Computed values

| Crystal | Space group | Case | Theory | Remark | Result | measured |
|---|---|---|---|---|---|---|
| CdSe2Zn | R3m, rhombohedral | lattice parameters set to MgZnSe2 values | DFT (PBEsol) | - | softest optical mode frequency at q = 0 (negative if unstable) 36.10 cm^-1 | - |
| CrN2Ta | P-6, hexagonal | - | MACE-MPA-0 (machine-learned potential) | without LO-TO splitting | highest Γ-point phonon frequency 569 cm^-1 | - |
| Hf4Hg3O12Sn | Im-3, cubic | - | DFT (PBEsol) | - | formation enthalpy -2.36 eV per atom | - |
| Bi2Co3In2 | C2/m, monoclinic | - | SevenNet-0 (machine-learned potential) | - | Hill shear modulus 29.66 GPa; aggregate Young's modulus Y (VRH) 80.59 GPa; ν_VRH 0.359; speed of sound (longitudinal, polycrystalline) 3.638 km/s; vt (polycrystal) 1.708 km/s; elastic Debye temperature θD 213.6 K | - |
| monoclinic HfO2 | - | under uniaxial strain of +2.4% in the [010] direction | DFT (r2SCAN) | - | calculated Eg^dir 4.629 eV | unstrained HfO2 (monoclinic, P21/c): smallest direct gap 5.61 eV (powder, 300 K, diffuse reflectance) |
| HfSeTe | - | 2D slab | DFT (PBE) | - | density of states within about 0.2 eV of the Fermi energy 0.169 states/eV per atom | - |
| γ-BrCu | - | -1% (111) biaxial strain | GFN1-xTB (tight binding) | - | volume per atom 24.3 Å³ per atom | unstrained BrCu (F-43m): volume 23.09 Å³/atom (diffraction) |
| HfSSe | P3m1, trigonal | under uniaxial strain of +1.5% in the [0001] direction | optB88-vdW | - | softest optical mode frequency at q = 0 (negative if unstable) 111.6 cm^-1 | - |
| B2CFe2Lu | I4/mmm, tetragonal | - | PET-OMat-S (machine-learned potential) | - | softest optical mode frequency at q = 0 (negative if unstable) 112.7 cm^-1 | - |
| Al3As2InP2 | R3m, rhombohedral | at p = 4 GPa | PBE+D3 | - | electron band mass 0.33 m₀ | - |
| O5TiW | Pmc2_1, orthorhombic | -1% (001) biaxial strain | DFT (PBE) | - | d_max from W to its first coordination shell 1.945 Å; out-of-plane strain normal to (001) 0.272 % | - |
| B2Nb2Ta | P4/mbm, tetragonal | +1.5% (001) biaxial strain | DFT (r2SCAN) | - | out-of-plane strain normal to (001) -0.862 % | - |
| C3HfMoTa | C2/m, monoclinic | - | DFT (LDA) | - | calculated bandgap 0.00 eV | - |
| HfN8Zr7 | C2/m, monoclinic | biaxially strained by -2.25% in the (001) plane, cell otherwise fixed | DFT (PBEsol) | - | density of states within about 0.4 eV of the Fermi energy 0.300 states/eV per atom; strain energy per atom 24.70 meV atom⁻¹; direction-averaged in-plane stress σip (positive for tension) -15.58 GPa | - |
| Ge2Si2VW | P4/mmm, tetragonal | +1% (001) biaxial strain | optB86b-vdW | - | volume per atom 14.4 Å³ per atom | - |
| Mn2MoRu4Zr | R-3m, rhombohedral | -1.5% (0001) biaxial strain | PET-OMat-S (machine-learned potential) | - | strain energy per atom 7.938 meV atom⁻¹; direction-averaged in-plane stress σip (positive for tension) -5.695 GPa | - |
| CuLiPt | Imma, orthorhombic | - | DFT (PBE) | - | formation enthalpy -0.34 eV per atom | - |
| Cd2SeTe | Amm2, orthorhombic | - | rSCAN | - | density of states within about 0.2 eV of the Fermi energy 0.104 states/eV per atom | - |
| WSn2S6 | P-3m1 | - | PET-OMAD-S (machine-learned potential) | doubtful: it includes the strain energy of another functional's geometry | formation enthalpy -0.40 eV per atom | - |
| MnTe2 | Pa-3, cubic | -1.5% (110) biaxial strain | DFT (PBE) | - | volume per atom 24.1 Å³ per atom | unstrained MnTe2 (Pa-3): volume 27.89 Å³/atom (diffraction) |
| face-centered cubic Ag | - | - | DFT (r2SCAN) | - | density of states within about 0.2 eV of the Fermi energy 0.257 states/eV per atom; mean Fermi velocity ⟨vF⟩ 14.73 10⁵ m/s; Hill shear modulus 29.57 GPa; aggregate Young's modulus Y (VRH) 80.98 GPa; elastic stiffness constant C11 124.2 GPa; elastic stiffness constant C12 92.96 GPa | shear modulus 30.3 GPa (293 K, isotropic aggregate), Young's modulus 83 GPa (fcc), C11 120 GPa (fcc, single crystal, 298 K), C12 90.7 GPa (fcc, single crystal, 298 K) |
| Ge3Si5 | Cmm2, orthorhombic | under uniaxial strain of -1.6% in the [010] direction | DFT (r2SCAN) | without LO-TO splitting | highest Γ-point phonon frequency 492 cm^-1 | - |
| Li3Zn | Fm-3m, cubic | lattice parameters set to Li3Au values | PET-MAD-S 1.6 (machine-learned potential) | - | Hill shear modulus 8.09 GPa; aggregate Young's modulus Y (VRH) 22.12 GPa; elastic stiffness constant C11 30.00 GPa; elastic stiffness constant C12 26.61 GPa; elastic stiffness constant C44 19.57 GPa; ν_VRH 0.367 | - |
| CoFeNi2 | Pmm2, orthorhombic | +1.6% (010) biaxial strain | DFT (PBEsol) | - | calculated bandgap 0.00 eV | - |
| O8Si2Sr2Zr | P4bm, tetragonal | - | PBEsol+U | - | calculated bandgap 3.80 eV | - |
| MnZrO3 | R-3 | - | mBJ | - | maximum local spin moment 4.513 μB | - |
| wurtzite SiGe | P63mc | - | GFN1-xTB (tight binding) | - | Hill shear modulus 37.59 GPa; aggregate Young's modulus Y (VRH) 96.76 GPa; total-energy difference E − E_Imm2 25.30 meV atom⁻¹ | - |
| TiTaCo6 | P4/mmm | - | PET-OMat-S (machine-learned potential) | - | elastic stiffness constant C44 158.5 GPa; ν_VRH 0.283; speed of sound (longitudinal, polycrystalline) 5.832 km/s; vt (polycrystal) 3.206 km/s; elastic Debye temperature θD 468.3 K | - |
| L12 LaPb3 | Pm-3m | - | DFT (r2SCAN) | - | volume per atom 30.3 Å³ per atom | volume 30.16 Å³/atom (diffraction) |
| MgAu3 | Pm-3m | - | AM05 | - | volume per atom 17.2 Å³ per atom | MgAu3 (Cmcm): volume 16.92 Å³/atom (diffraction) |
| Ge6SiSn3 | R3m, rhombohedral | - | rSCAN | doubtful: it includes the strain energy of another functional's geometry | formation enthalpy 0.07 eV per atom | - |
| N3TaWZr | P3m1, trigonal | - | DFT (r2SCAN) | - | lattice parameter along the a axis 3.140 Å; cell parameter along the c axis 7.674 Å; crystallographic density Dx 12.62 g cm⁻³; mean distance to the closest neighbouring atom 2.189 Å; smallest first-neighbour distance of tungsten 2.154 Å; d_max from W to its first coordination shell 2.231 Å | - |